According to HSEsol, trigonal titanium(IV) carbonate in P$\bar{3}$ has a V/N of 11.4 Å3/atom. At the DFT-r2SCAN level, tetragonal RbCuO in I4/mmm shows a V/N of 21.8 Å3/atom. In experiments on it, the volume is 22.04 Å³/atom (diffraction). At the DFT-HSE06 level, monoclinic Bi$_{14}$O$_{20}$(SO$_{4}$) in Cm shows a V/N of 17.1 Å3/atom. According to DFT-r2SCAN, monoclinic Zn$_{4}$O(AsO$_{4}$)$_{2}$ in P2$_{1}$/c has a V/N of 11.9 Å3/atom. Measurements on Zn4O(AsO4)2 (P21/c) find a volume of 11.88 Å³/atom (diffraction).